Computed values

rock salt lead telluride
functional: DFT (PBE)
V/N: 35.8 Å³/atom
measured: volume = 33.61 Å³/atom (298 K, diffraction)

BaSrTi2O6 [Cm]
functional: rigid-ion Morse (force field)
remark: doubtful
lowest zone-center optical phonon frequency (negative if imaginary): 117.6 cm⁻¹

LiAg3Cl2Br2 [#99]
functional: DFT (PBE)
a: 4.021 angstrom
length of lattice vector c: 11.36 angstrom
mass per unit volume: 5.077 g cm⁻³
mean NN distance: 2.694 angstrom
shortest Cl–neighbor distance in the first coordination shell: 2.453 angstrom
longest Cl–X distance (X = first-shell neighbor): 2.846 angstrom

Sr2TiSnO6 [I4/m], +3% uniaxial strain along [001]
functional: DFT (PBE)
remark: doubtful
directional harmonic mean hole mass ⟨1/mh*⟩⁻¹: 1.633 mₑ

Li2Ag3MnF8 [P1]
functional: PBE+U
magnetization M: 0.29 μB/atom

ordered PbHf0.5Ti0.5O3 [#99]
functional: HSEsol
computed band gap: 3.70 eV

CeNiSn [#62], started as Pna21
functional: DFT-LDA
computed band gap: 0.00 eV

La2FeAlO6 [#225], at 7.5 GPa
functional: DFT (PBEsol)
largest local magnetic moment (spin contribution): 0.868 μB

NbWSe4 [#187], +3.6% biaxial strain in the (0001) plane
functional: rev-vdW-DF2
V/N: 23.0 Å³/atom

CoNiGeSi [Pmc21], -1.5% uniaxial strain along [010]
functional: DFT (PBEsol)
longest Ni–X distance (X = first-shell neighbor): 2.735 angstrom
average lateral strain: 0.603 %

ZrTiCoSi2 [#119]
functional: DFT (PBE)
density of states N(E) averaged over approximately EF ± 0.2 eV: 0.869 states/eV per atom
spin polarization near EF: 39.36 %
largest local magnetic moment (spin contribution): 0.752 μB

ZrGeCl6 [P-31m]
functional: optB88-vdW
directional harmonic mean hole mass ⟨1/mh*⟩⁻¹: 0.891 mₑ

InGaAlAs3 [P3m1]
functional: DFT (PBE)
B0: 55 GPa

PtCu4Al2 [#160]
functional: PET-OMAD-S (machine-learned potential)
G_VRH: 59.63 GPa
Young's modulus (Voigt–Reuss–Hill average): 156.5 GPa
single-crystal elastic constant C11: 218.3 GPa
single-crystal elastic constant C12: 103.3 GPa
single-crystal elastic constant C13: 92.79 GPa
single-crystal elastic constant C33: 233.4 GPa

Co5N8 [#216]
functional: optB88-vdW
magnetization M: 0.08 μB/atom

IrCo [#166], +3.6% uniaxial strain along [11-20]
functional: DFT-LDA
magnetization M: 0.00 μB/atom